Simulation summary

crystal, symmetry, case, method, remark, result, experiment
CuCo4Ta, F-43m, "+4.5% biaxial strain in the (001) plane, other dimensions held", r2SCAN meta-GGA, -, electronic DOS in a window of about ±0.2 eV centered on the Fermi energy 0.951 states/eV per atom; degree of spin polarisation around E_F -56.76 %; largest on-site spin moment 1.679 Bohr magnetons, -
K2IrF6, P-3m1, -, DFT (PBEsol), -, calculated band gap E_g 0.00 eV, -
Al2GaInN3P, Ima2, -, DFT (PBEsol), -, V/N 13.9 Å3/atom, -
Pb3MgSe2Te2, Cmm2, on the lattice of MgHg3Se2Te2, DFT-LDA, -, electronic DOS in a window of about ±0.2 eV centered on the Fermi energy 0.251 states/eV per atom, -
NbS2, Pa-3, -, r2SCAN meta-GGA, doubtful: it includes the strain energy of another functional's geometry, ΔH_f -0.82 eV per atom, NbS2 (phase not stated): formation enthalpy -356 kJ/mol (298.15 K)
SnCrS2, R-3m, spins parallel, HSE06 hybrid DFT, -, calculated band gap E_g 0.00 eV, -
C7H8O2Te, P-1, -, DD-r2SCANH+SOC, -, calculated band gap E_g 4.37 eV, -
IrMnTiGe, F-43m, -, MACE-MPA-0+D3(BJ) (machine-learned potential), -, lowest zone-center optical phonon frequency (negative if imaginary) 176.8 cm⁻¹, -
CaPdO3, P63/mmc, -, BEEF-vdW, -, calculated smallest valence-to-conduction band gap at the same k-point 1.558 eV, -
V2Mn3CoPb2, R3m, -, r2SCAN meta-GGA, "doubtful: the average over energy may be far from the value at the Fermi level itself, and can even change the other way", electronic DOS in a window of about ±0.2 eV centered on the Fermi energy 0.494 states/eV per atom, -
MgGeTeO6, P312, -, DFT (PBEsol), -, CBM effective mass 0.35 m_e, -
Ag4TiMg, Cmmm, "+1.5% uniaxial strain along [100], other dimensions held", HSE06 hybrid DFT, -, electronic DOS in a window of about ±0.2 eV centered on the Fermi energy 0.343 states/eV per atom; ΔE vs. the undeformed cell 2.358 meV per atom; uniaxial tensile stress (negative in compression) 2.803 GPa, -
Pb4Sn2Te3Se3, C2/m, -, PET-OMat-S (machine-learned potential), -, V/N 31.9 Å3/atom, -
LaCsSeTe, R3m, -, HSEsol, -, calculated band gap E_g 2.30 eV, -
C7H4Br2O, P21/m, +1.5% biaxial strain in the (010) plane, HSE06+D3, -, maximum first-shell H–neighbour separation r_max 1.084 Å; strain perpendicular to the (010) plane -0.737 %, -
ZrHfMg2N4, P2/m, -, DFT (PBEsol), doubtful, CBM effective mass 0.33 m_e, -
ordered Fe3Sn0.5Si0.5, P4/mmm, spins ferromagnetic, r2SCAN-L, -, electronic DOS in a window of about ±0.2 eV centered on the Fermi energy 0.777 states/eV per atom; degree of spin polarisation around E_F -33.40 %; largest on-site spin moment 2.646 Bohr magnetons, -
NiZrGe, Pnma, -, r2SCAN meta-GGA, -, V/N 15.5 Å3/atom, -
Ga2Ni4YLa, P-6m2, +1.2% biaxial strain in the (0001) plane, DFT (PBEsol), -, V/N 17.0 Å3/atom, -
Ca3SiO5, I4/mcm, -, rigid-ion Morse (force field), -, stiffness matrix element C44 66.70 GPa; Poisson's ratio (Hill) 0.263; longitudinal sound velocity v_l (polycrystalline) 7.055 km s⁻¹; polycrystalline transverse sound velocity 3.999 km s⁻¹; Debye characteristic temperature from elastic data 573.0 K, -
Ru5WSi4, P4/mmm, -, DFT (PBEsol), doubtful, electronic DOS in a window of about ±0.2 eV centered on the Fermi energy 0.256 states/eV per atom, -
Rh2Zn3Pt3, C222, -, DFT-LDA, doubtful: it includes the strain energy of another functional's geometry, ΔH_f -0.29 eV per atom, -
SiO2, Cc, -, MACE-MPA-0 (machine-learned potential), -, V/N 15.8 Å3/atom, volume 14.65 Å³/atom (diffraction)
NdCN2F, Cmcm, -, M05-2X, -, total magnetic moment per atom 0.60 Bohr magnetons per atom, -
CoGe2, I4/mmm, -, DFT (PBEsol), -, electronic DOS in a window of about ±0.2 eV centered on the Fermi energy 0.577 states/eV per atom; average v_F 4.932 10⁵ m/s; Hill shear modulus 30.91 GPa; polycrystalline Young's modulus (Hill) 86.17 GPa; structural energy difference relative to the I4/mcm form 324.3 meV per atom; Poisson's ratio (Hill) 0.394, -
ordered In0.5Ga0.5P, P3m1, +1.5% biaxial strain in the (0001) plane, AM05, -, CBM effective mass 0.08 m_e, "In0.5Ga0.5P (alloy, F-43m): electron mass 0.092 m_e (film, optically detected cyclotron resonance)"
Al2Sc2YN5, R3m, -, PET-OMAD-S (machine-learned potential), -, V/N 10.6 Å3/atom, -
ScZr2Mg2, I4/mmm, -, DFT (PBEsol), -, lowest zone-center optical phonon frequency (negative if imaginary) 92.27 cm⁻¹, -
VNbLu2O8, I-4m2, -, r2SCAN meta-GGA, -, CBM effective mass 1.51 m_e, -
In5N2As2Sb, R3m, -, PET-MAD-S 1.6 (machine-learned potential), -, V/N 23.8 Å3/atom, -
Co4RhTa, F-43m, -, MACE-MPA-0 (machine-learned potential), -, ΔH_f -0.18 eV per atom, -
RuSr2LiO6, I4/m, -, WC, -, electronic DOS in a window of about ±0.2 eV centered on the Fermi energy 0.546 states/eV per atom; largest on-site spin moment 0.001 Bohr magnetons, -